CAM-B3LYP predicts that BaZrO3 in I4/mcm, no. 140 has a calculated largest E_g near the Fermi energy of 7.928 eV and a calculated energy of the lowest unoccupied state relative to the highest occupied state of 7.928 eV. Experimentally, BaZrO3 (Pm-3m) has a band gap of 4.97 eV (powder, 295 K, diffuse reflectance).